First-principles data

monoclinic CsMgAuSe$_{2}$ in P2/c, #13 / optB86b-vdW / volume 29.3 Å³ per atom
rhombohedral CsRb$_{2}$Na$_{3}$Sb$_{2}$ in R-3m, #166 / PBEsol+D3(BJ) / volume 38.4 Å³ per atom
trigonal PtPd$_{2}$ in P-3m1, #164 / HSE12s / volume 14.9 Å³ per atom
tetragonal Ta$_{2}$CuAl in I4/mmm, #139 / MS-B86bl / volume 15.6 Å³ per atom
cubic NbRhSi in F-43m, #216 / PBEsol / volume 16.6 Å³ per atom [expt.: NbRhSi (Pnma): volume 14.48 Å³/atom (diffraction)]
tetragonal Ti$_{2}$MoB$_{2}$ in P4/mbm, #127 / LDA / volume 10.9 Å³ per atom
Sn2GeSi in R3m, -1.5% biaxial strain in the (0001) plane / LDA / volume 26.8 Å³ per atom
orthorhombic CaAg$_{3}$Ga$_{2}$ in Cmmm, #65, -2% biaxial strain in the (001) plane / HSE06 / volume 19.4 Å³ per atom
Si4C3Ge in Pmm2, +2% biaxial strain in the (001) plane / HSE06 / volume 12.6 Å³ per atom
monoclinic ZrReS$_{4}$ in Cm, #8 / HSE06+D3(BJ) / volume 18.2 Å³ per atom
trigonal B$_{3}$PAsSb in P3m1, #156 / PBEsol / volume 14.3 Å³ per atom
orthorhombic HfS$_{2}$ in Pbcn, #60 / HSE06 / volume 21.8 Å³ per atom
orthorhombic TiSiO$_{4}$ in Cmmm, #65, at 15 GPa / r2SCAN / volume 8.6 Å³ per atom
HfSi in Fm-3m / r2SCAN / volume 19.1 Å³ per atom [expt.: HfSi (Pnma): volume 16.97 Å³/atom (diffraction)]
HfTiRuN3 in I4mm / SG4 / volume 10.2 Å³ per atom
cubic TiAuGa in F-43m, #216, -3.6% biaxial strain in the (001) plane / r2SCAN / volume 18.0 Å³ per atom
trigonal Zr$_{2}$SnS$_{2}$Se$_{4}$ in P3m1, #156, +1.2% uniaxial strain along [11-20] / LDA / volume 23.2 Å³ per atom
tetragonal Ba$_{4}$AgZn in P4/mmm, #123 / optPBE-vdW / volume 43.3 Å³ per atom
tetragonal Ti$_{3}$Mo$_{2}$Al in P4/mmm, #123 / TPSS / volume 15.8 Å³ per atom
Hf2RhAg3 in P4mm / PBEsol / volume 17.4 Å³ per atom
ScInSe2 in P63/mmc, +2% biaxial strain in the (0001) plane / r2SCAN+rVV10 / volume 25.6 Å³ per atom
tetragonal Au$_{3}$PS$_{4}$ in I-42m, #121 / PBEsol / volume 20.4 Å³ per atom
rhombohedral Sc$_{2}$YAl$_{2}$N$_{5}$ in R3m, #160 / SOGGA / volume 10.6 Å³ per atom
rhombohedral MgSnBr$_{6}$ in R-3, #148, +1.5% biaxial strain in the (0001) plane / PBEsol / volume 28.6 Å³ per atom
rhombohedral CsNa$_{2}$ScCl$_{6}$ in R3, #146 / HISS / volume 28.8 Å³ per atom
primitive-mixed CuAu Cu$_{2}$ZnSnS$_{4}$ / rVV10 / volume 20.7 Å³ per atom [expt.: Cu2ZnSnS4 (I-4): volume 20.02 Å³/atom (293 K, diffraction)]
tetragonal Mg$_{3}$BN$_{3}$ in P4/mmm, #123, +2% uniaxial strain along [001] / r2SCANh / volume 10.7 Å³ per atom [expt.: unstrained Mg3BN3 (P63/mmc): volume 12.46 Å³/atom (diffraction)]
fluorite ZrO$_{2}$ / PET-MAD-S 1.6 (machine-learned potential) / volume 10.9 Å³ per atom [expt.: volume 10.99 Å³/atom (diffraction)]
tetragonal La$_{2}$CdAl$_{7}$ in P4mm, #99 / PET-OMAD-S (machine-learned potential) / volume 21.0 Å³ per atom
hexagonal MgRh$_{5}$ in P-62m, #189, -1% biaxial strain in the (0001) plane / HSE03 / volume 13.7 Å³ per atom
orthorhombic YAuAgGa in Imm2, #44 / r2SCAN / volume 19.5 Å³ per atom
α-Bi2SeO5 in Aem2, +1.5% biaxial strain in the (001) plane / r2SCAN+D3(BJ) / volume 16.2 Å³ per atom [expt.: unstrained Bi2SeO5 (Aem2): volume 15.91 Å³/atom (293 K, diffraction)]